compound	symmetry	case	measured	theory	remark	volume [Å³ per atom]
GeSiC₂	P6̄m2, #187	[0001] axis strained uniaxially by -1%	-	PET-OMAD-S+D3(BJ) (machine-learned potential)	-	14
Al3As2Sb	I-4m2	+2% biaxial strain in the (001) plane	-	PET-OMAD-S (machine-learned potential)	-	25
TaCo	P-6m2	-	-	DFT (PBE)	-	15
PbBiSbTe₄	I4̄m2, #119	P = 1 GPa	-	GFN1-xTB (tight binding)	-	31
InBN2	R3m	-	-	PET-OMAD-S (machine-learned potential)	-	10
rhombohedral BiFeO₃	-	[112̄0] axis strained uniaxially by -0.5%	unstrained BiFeO3 (R3c): volume 12.40 Å³/atom (10 K, diffraction)	MACE-MPA-0 (machine-learned potential)	not the ground state	13
ScBi₂AlO₆	R3, #146	-	-	MACE-MPA-0 (machine-learned potential)	-	15
NbH	I4/mmm, #139	-	-	DFT (PBEsol)	-	10